DFT results

1. C₄H₃Cl₂NS (P2₁/c), external pressure of 6 GPa: PET-OMAD-S+D3(BJ) (machine-learned potential) (remark: without LO-TO splitting) ω_max(Γ) 3191 cm^-1
2. Ru₄CuGa₅ (P4/mmm): GGA-PBEsol (remark: without LO-TO splitting) ω_max(Γ) 237 cm^-1
3. Ba₂CoNaN (P4/mmm): GGA-PBEsol (remark: without LO-TO splitting) ω_max(Γ) 724 cm^-1
4. YMn3In9 (C2/m): SevenNet-0 (machine-learned potential) (remark: without LO-TO splitting) ω_max(Γ) 195 cm^-1
5. MgSiO₃ (Pbca), +4.5% [010]/[001] shear strain: r²SCAN (remark: without LO-TO splitting) ω_max(Γ) 1152 cm^-1; vs lab value: unstrained MgSiO3 (Pbca): highest zone-centre phonon = 1152 cm⁻¹ (60 K, polarised infrared reflectance)
6. Ba₂IrHgN (P4/mmm): MACE-MPA-0 (machine-learned potential) (remark: without LO-TO splitting) ω_max(Γ) 436 cm^-1
7. CdBe₄S₃Te₂ (Imm2): PET-OMAD-S (machine-learned potential) (remark: without LO-TO splitting) ω_max(Γ) 566 cm^-1
8. PbSi₄ (Imm2): GGA-PBEsol (remark: without LO-TO splitting) ω_max(Γ) 478 cm^-1
9. CdTaNi₂ (P4/mmm): HSEsol (remark: without LO-TO splitting) ω_max(Γ) 237 cm^-1
10. HfZrS2Te2, sheet, +1% uniaxial strain in its plane, at right angles to a shortest lattice vector: GGA-PBEsol (remark: without LO-TO splitting) ω_max(Γ) 304 cm^-1
11. MoNiCu₅ (Cm): PET-OMat-S (machine-learned potential) (remark: without LO-TO splitting) ω_max(Γ) 261 cm^-1
12. SrNiCuSi (R3m): SevenNet-l3i5 (machine-learned potential) (remark: without LO-TO splitting) ω_max(Γ) 333 cm^-1
13. ZnTi₄In₅ (P4/mmm): GGA-PBEsol (remark: without LO-TO splitting) ω_max(Γ) 235 cm^-1
14. YbLa₂O₄I (P4/mmm): MACE-MPA-0 (machine-learned potential) (remark: without LO-TO splitting) ω_max(Γ) 364 cm^-1
15. Ba₃ScO (Pm3̄m): GGA-PBEsol (remark: without LO-TO splitting) ω_max(Γ) 147 cm^-1
16. TaCu (P4/nmm): GGA-PBEsol (remark: without LO-TO splitting) ω_max(Γ) 232 cm^-1
17. Ni2Co3Cu3Al2 (Pm): EAM (force field) (remark: without LO-TO splitting) ω_max(Γ) 393 cm^-1
18. Y₄Pd₂ZnGa (R3̄m): PET-OMat-S (machine-learned potential) (remark: without LO-TO splitting) ω_max(Γ) 160 cm^-1
19. Zn₂PbSe₄ (I4̄): MACE-MPA-0 (machine-learned potential) (remark: without LO-TO splitting) ω_max(Γ) 195 cm^-1
20. Ti₃InO (Cmcm): MACE-MPA-0 (machine-learned potential) (remark: without LO-TO splitting) ω_max(Γ) 448 cm^-1
21. Nb₃V₅Pt (Imm2): PET-OMat-S (machine-learned potential) (remark: without LO-TO splitting) ω_max(Γ) 283 cm^-1
22. MnFe₆Ge₆ (P6/mmm): SevenNet-l3i5 (machine-learned potential) (remark: without LO-TO splitting) ω_max(Γ) 305 cm^-1
23. Mo3P2 (P4/mbm): GGA-PBEsol (remark: without LO-TO splitting) ω_max(Γ) 419 cm^-1
24. PbCdSe2 (P4/mmm): MACE-MPA-0 (machine-learned potential) (remark: without LO-TO splitting) ω_max(Γ) 128 cm^-1